First-principles data

[MS1] Ba2SnS4 [P2_1/m]: volume = 30.7 Å³/atom [lab value: Ba2SnS4 (Pna21): volume 29.54 Å³/atom (diffraction)]
[r2SCAN+D3(BJ)-ATM] HfPt2Au [I4/mmm]: volume = 16.6 Å³/atom
[TM] ZrNbB4 [Pmmm], 1/1 superlattice: volume = 9.6 Å³/atom
[r2SCAN+D3(BJ)-ATM] chalcopyrite CuInS2 [I-42d], +3% (001) biaxial strain: volume = 21.3 Å³/atom [lab value: unstrained CuInS2 (I-42d): volume 21.22 Å³/atom (diffraction)]
[vdW-DF3-opt1] Hf2Cr3Mn [R-3m]: volume = 14.2 Å³/atom
[DFT (r2SCAN)] ZrNiCu4 [F-43m]: volume = 13.0 Å³/atom
[HSEsol+SOC] Pd3InCu2 [P-3m1]: volume = 14.7 Å³/atom
[GFN1-xTB (tight binding)] In5NP4 [Imm2]: volume = 24.6 Å³/atom